Calculated properties

Within r2SCAN meta-GGA, Mo2GeSi3 in P4mm is found to have a density of states within about 0.4 eV of the Fermi level of 0.113 states/eV per atom.
Cu9Al2In in Immm was studied in r2SCAN meta-GGA, where its density of states within about 0.4 eV of the Fermi level equals 0.254 states/eV per atom, its shear modulus (Hill average) equals 40.84 GPa, its Young's modulus (Hill average) equals 111.8 GPa, its highest zone-centre vibration of the computed cell equals 309.8 cm⁻¹, its energy of mixing from Cu3Al and Cu3In in the Fm-3m structure equals 3.212 meV/atom and its Poisson's ratio (Hill average) equals 0.369.
Within optB88-vdW, Ti4Pd2Si3Ge in Amm2, #38 is found to have a density of states within about 0.4 eV of the Fermi level of 0.633 states/eV per atom.
A neutral Pd vacancy (site 1 of 2) in CaPd6In6 in C2/m (26-atom cell) was studied in vdW-DF3-opt2, where its density of states within about 0.4 eV of the Fermi level equals 0.473 states/eV per atom.
Within BLYP, Hf replacing Ca in CaY2Al9 in R-3m, #166 (sublattice concentration 1/4) is found to have a density of states within about 0.4 eV of the Fermi level of 0.480 states/eV per atom.
Within r²SCAN+D3(BJ)-ATM, MgLa2Pd2 in P4/mbm, #127 is found to have a density of states within about 0.4 eV of the Fermi level of 0.657 states/eV per atom.
Within AM05, W substituting for Fe (next to 4 Fe and 4 Si) in Fe3Si in Fm-3m (1 in 24) is found to have a density of states within about 0.4 eV of the Fermi level of 0.864 states/eV per atom, a spin polarisation near the Fermi level of -3.05 %, a net spin moment of the cell of 39.44 μB and a largest spin moment on one atom of 2.545 μB.
Within r²SCAN+rVV10, Hf substituting for Nb (site 5 of 7) in Nb13Pd3 in Amm2 (1 in 26) is found to have a density of states within about 0.4 eV of the Fermi level of 0.862 states/eV per atom.
Within SOGGA, a neutral Ga self-interstitial in Zr2Cu2Ga3 in P2_1/m, #11 (28 atoms per supercell) (remark: doubtful: the average over energy may be far from the value at the Fermi level itself, and can even change the other way) is found to have a density of states within about 0.4 eV of the Fermi level of 0.310 states/eV per atom.
Within BEEF-vdW, Cr replacing Cu in L12 PdCu3 (sublattice concentration 1/24) is found to have a density of states within about 0.4 eV of the Fermi level of 0.378 states/eV per atom, a spin polarisation near the Fermi level of 17.23 %, a net spin moment of the cell of 3.604 μB and a largest spin moment on one atom of 3.247 μB.
W replacing Ti (4-fold site) in Ti3Si2 in P4/mbm, #127 (sublattice concentration 1/18) was studied in r²SCAN+rVV10, where its density of states within about 0.4 eV of the Fermi level equals 0.649 states/eV per atom.
Within r2SCAN meta-GGA, a neutral Pd vacancy in PdAu4In in C2/m (36-atom cell) is found to have a density of states within about 0.4 eV of the Fermi level of 0.301 states/eV per atom.
Within r2SCAN meta-GGA, UPd2Si2 in Fmmm, #69 is found to have a density of states within about 0.4 eV of the Fermi level of 0.890 states/eV per atom and a largest spin moment on one atom of 2.330 μB. In experiments on UPd2Si2 (I4/mmm), the ordered moment is 2.2 μB (for U, give or take 0.1, at 5 K, by neutron diffraction, on a single crystal).
Ga replacing Al in Zr3RhCu2Al3 in P-62m, #189 (16.7% Ga-doped) was studied in DFT-LDA, where its density of states within about 0.4 eV of the Fermi level equals 0.783 states/eV per atom.
Within r2SCAN meta-GGA, Zn substituting for Ga (5-fold site) in Sr2Pd4AuGa3 in P-4m2 (16.7% Zn) is found to have a density of states within about 0.4 eV of the Fermi level of 0.424 states/eV per atom.
Within r2SCAN meta-GGA, a neutral Ge vacancy defect (site 11 of 13) in ordered Sn0.125Ge0.8125Si0.0625 in Cm, #8 (32 atoms per supercell) is found to have a density of states within about 0.4 eV of the Fermi level of 0.154 states/eV per atom.
SrMgCu2Ga2 in C2/m, #12 was studied in r2SCAN meta-GGA, where its density of states within about 0.4 eV of the Fermi level equals 0.358 states/eV per atom.
Within r²SCAN+D3(BJ), Zr3SSe4Te in P3m1, #156 (remark: doubtful: the average over energy may be far from the value at the Fermi level itself, and can even change the other way) is found to have a density of states within about 0.4 eV of the Fermi level of 0.155 states/eV per atom.
Within r2SCAN meta-GGA, Ca2Pd3Bi in R-3m, #166 is found to have a density of states within about 0.4 eV of the Fermi level of 0.434 states/eV per atom.
Neutral Se on the Ag site in Ag2CoSn3Se8 in R-3m, #166 (28 atoms per supercell) was studied in DFT-LDA, where its density of states within about 0.4 eV of the Fermi level equals 0.270 states/eV per atom, its net spin moment of the cell equals 0.000 μB and its largest spin moment on one atom equals 0.000 μB.
Within HSE06 hybrid DFT, alpha-Cr is found to have a density of states within about 0.4 eV of the Fermi level of 0.432 states/eV per atom.
A neutral Ag vacancy in HfPd2Ag in P4/mmm (32-atom cell) was studied in r2SCAN meta-GGA, where its density of states within about 0.4 eV of the Fermi level equals 0.343 states/eV per atom.
In substituting for Pb in Ca5Pb3 in P63/mcm (1 in 12) was studied in HSE12s, where its density of states within about 0.4 eV of the Fermi level equals 0.475 states/eV per atom.
Within rVV10, neutral Sn on the Ti site in TiSnSe2Te2 in P2/m, #10 (24 atoms per supercell) is found to have a density of states within about 0.4 eV of the Fermi level of 0.552 states/eV per atom.